DFT results

Calculations on trigonal Ge₆SSe₄Te (P3m1, #156) with PET-OMat-S (machine-learned potential) (remark: without LO-TO splitting) yield a highest-frequency Γ mode without LO–TO splitting of 246 cm-1.
With DFT-PBEsol, we obtain for tetragonal MgSiN₂ (I-42d, #122) (at 15 GPa) (remark: without LO-TO splitting) a highest-frequency Γ mode without LO–TO splitting of 938 cm-1. As measured, MgSiN2 (wurtzite-derived orthorhombic, Pna21) at ambient pressure has a highest zone-centre phonon of 1026 cm⁻¹ (powder, Raman).
Calculations on trigonal Li₂ZrP₂ (P-3m1, #164) with DFT-HSE06 (remark: without LO-TO splitting) yield a highest-frequency Γ mode without LO–TO splitting of 431 cm-1.
With DFT-PBEsol, we obtain for hexagonal CaTe (P6₃/mmc, #194) (+0.5% uniaxial strain parallel to [1-100]) (remark: without LO-TO splitting) a highest-frequency Γ mode without LO–TO splitting of 251 cm-1.
With HSE03, we obtain for hexagonal ScInSe₂ (P6₃/mmc, #194) (using the ScInS₂ cell parameters) (remark: without LO-TO splitting) a highest-frequency Γ mode without LO–TO splitting of 330 cm-1.
With DFT-PBEsol, we obtain for tetragonal ZrNb₂CN₂ (I4/mmm, #139) (remark: without LO-TO splitting) a highest-frequency Γ mode without LO–TO splitting of 668 cm-1.
With BEEF-vdW, we obtain for Heusler NbCo₂Al ((001) plane strained biaxially by +1.6%) (remark: without LO-TO splitting) a highest-frequency Γ mode without LO–TO splitting of 318 cm-1.
Calculations on tetragonal Ta₃In (P4/mmm, #123) ((100) plane strained biaxially by -1.2%) with DFT-PBEsol (remark: without LO-TO splitting) yield a highest-frequency Γ mode without LO–TO splitting of 186 cm-1.
With DFT-r2SCAN, we obtain for ramsdellite TiO₂ (Pnma, #62) ((100) plane strained biaxially by +2.4%) (remark: without LO-TO splitting) a highest-frequency Γ mode without LO–TO splitting of 842 cm-1. In the lab, unstrained TiO2 (rutile, P42/mnm) shows a highest zone-centre phonon of 826 cm⁻¹ (B2g, highest Raman-active mode).
Calculations on 2H-CuAlO₂ ((10-10) plane strained biaxially by +1.6%) with DFT-PBEsol (remark: without LO-TO splitting) yield a highest-frequency Γ mode without LO–TO splitting of 815 cm-1. In experiments on unstrained CuAlO2 (delafossite, R-3m), the highest zone-centre phonon is 767 cm⁻¹ (powder, Raman spectroscopy).
Calculations on tetragonal NbCu₄ (I4/m, #87) with DFT-PBEsol (remark: without LO-TO splitting) yield a highest-frequency Γ mode without LO–TO splitting of 250 cm-1.
With DFT-r2SCAN, we obtain for orthorhombic LaYMo₂N₆ (Amm2, #38) (remark: without LO-TO splitting) a highest-frequency Γ mode without LO–TO splitting of 945 cm-1.